DFT results

Formula	Symmetry	System	Functional	Volume [Å³ per atom]	lab value
Ir2ZnAl	P4/mmm	-	r2SCAN-L	13.7	-
L12 Co<sub>3</sub>Ta	-	-	SCAN	11.5	volume = 12.36 Å³/atom (diffraction)
AuNiP	P4/nmm	-	r²SCAN	14.4	-
Cu3N	Pm-3m	+1.6% biaxial strain in the (110) plane	r²SCAN	13.8	unstrained Cu3N (Pm-3m): volume = 13.87 Å³/atom (diffraction)